Computed values

Formula  Symmetry  Case  Theory  Result  lab value
CsKPd  P63/mmc  element: Cs  PET-OMAD, harmonic (on a structure that the potential relaxed and DFT didn't)  minimum optical mode frequency at Γ from a machine-learning force field (MLFF, imaginary modes negative) -55 cm^-1; ML-potential frequency of the top Gamma-point phonon excluding the LO shift 131 cm^-1; lowest phonon frequency at cell-doubling wavevectors from a machine-learning potential (negative if imaginary) -44 cm^-1; MLIP minimum phonon frequency ω_min (negative if imaginary, otherwise 0) -55 cm^-1; highest phonon frequency from a machine-learned interatomic potential 134 cm^-1  -
NaPo  P4/mmm  -  r2SCAN+rVV10  density 6.44 g/cc; E_compound − E_competing phases 55 meV per atom; atomization energy per atom 2.46 eV/atom; D(E_F) 0.35 per eV per atom  -
RbCrI3  C2/c  -  r2SCAN+rVV10  magnetic moment per atom 0.00 μB per atom  -
BaVO3F  Pnma  -  r2SCAN meta-GGA  mean atomic volume 14.2 Å³ per atom  -
Sc2RhBr2  P-3m1  -  r2SCAN+rVV10  magnetic moment per atom 0.11 μB per atom  -
LuCuHgSe3  R3m  -  DFT (PBE)  theoretical minimum direct band gap 0.31 eV  -
NaScO2  Cmme  gap: G0W0  the Bethe-Salpeter equation (on r2SCAN's bands)  S_1 exciton binding energy (BSE) 0.829 eV; first bright exciton energy above S_1 274 meV; energy of the first non-dark singlet exciton relative to the lowest singlet 0.000 meV; first bright exciton's total oscillator strength 0.31 per nm³; oscillator strength of the first bright exciton along its strongest polarization direction 0.9 per nm³; singlet–triplet energy gap ΔE_ST 41.1 meV  -
NaBa2TcH6  P-3m1  -  r2SCAN meta-GGA  mean atomic volume 15.7 Å³ per atom  -
dipotassium ditelluride  Cmcm  -  r2SCAN+rVV10  energy width ΔE of the transparent range above the lowest plasmon resonance 0.72 eV; hyperbolic bandwidth 1.06 eV; CIELAB chroma 13; L* 55; a* (CIE 1976 L*a*b*) -10; b* color value (+ yellow, − blue) -9  -
V4MoO13  P1  -  r2SCAN meta-GGA  mean atomic volume 13.0 Å³ per atom  -
HgCdTi2O6  Pmn21  -  r2SCAN meta-GGA  density 7.46 g/cc; E_compound − E_competing phases 54 meV per atom; atomization energy per atom 5.09 eV/atom  -
LaZn5  P6/mmm  -  r2SCAN meta-GGA  mean atomic volume 17.9 Å³ per atom  volume = 18.36 Å³/atom (296 K, diffraction)